Computed values

PBEsol run on LaZrCo2Si2 in P-3m1 finished: average volume per atom = 17.2 Å^3/atom
r2SCAN run on RhCo4 in C2/m (remark: doubtful: it includes the strain energy of another functional's geometry) finished: formation energy per atom = 0.02 eV per atom
PBEsol run on FeNiPd3Au in Pmmm, 1 + 1 superlattice finished: formation energy per atom = -0.04 eV per atom
r2SCAN run on TiNbCo4 in Pmma, 2 + 2 superlattice (remark: doubtful) finished: density of states N(E) averaged over approximately EF ± 0.4 eV = 1.095 states/eV per atom, spin polarization around the Fermi energy = -9.41 %, maximum atom-resolved spin moment = 1.561 μB
PBEsol run on SrEuCa2Mg2P2As2 in Cm, 1 + 1 superlattice finished: magnetic moment = 0.70 μB per atom
HSE06 run on CoNiSi2 in Pmm2, 1 + 1 superlattice finished: computed energy band gap = 0.00 eV
WC run on FeCoPt2Ni2 in P-6m2, 1 + 1 superlattice finished: magnetic moment = 1.13 μB per atom
PBEsol run on rhombohedral KNbO3 in R3m finished: average volume per atom = 12.8 Å^3/atom; vs experimental value: KNbO3 (P4mm): volume = 12.98 Å³/atom (diffraction)
r2SCAN-L run on Zr3SiB in Cmcm finished: density of states N(E) averaged over approximately EF ± 0.4 eV = 0.769 states/eV per atom
SevenNet-0 (machine-learned potential) run on Ca4LaLuGe2N2 in P4/mmm, 2 + 2 superlattice finished: formation energy per atom = -0.92 eV per atom
rSCAN run on AgBi in Pmma finished: density of states N(E) averaged over approximately EF ± 0.4 eV = 0.404 states/eV per atom
r2SCAN run on Zn2GaMg in C2/m finished: average volume per atom = 16.5 Å^3/atom
HSE06+BSE run on A-type Lu2O3 in P-3m1 finished: RI at 589 nm (incl. excitons) = 2.138; vs experimental value: Lu2O3 (Ia-3): refractive index = 1.91 (polycrystal, at 1060 nm, prism method)
PBEsol run on Al3Ga3N3P2As in P1, 2 + 2 superlattice finished: computed energy band gap = 0.00 eV
HSE06 run on CoCuAuNi2 in Pmn2_1, 2 + 2 superlattice finished: magnetic moment = 0.73 μB per atom
r2SCAN run on A15 Mo3Si in Pm-3n finished: crystallographic density Dx = 8.973 g/cm^3, mean NN distance = 2.517 Å, lattice parameter a = 4.890 Å, avg. distance from Mo to its 14 NNs = 2.841 Å; vs experimental value: density = 8.97 g/cm³ (A15, X-ray), a = 4.89 Å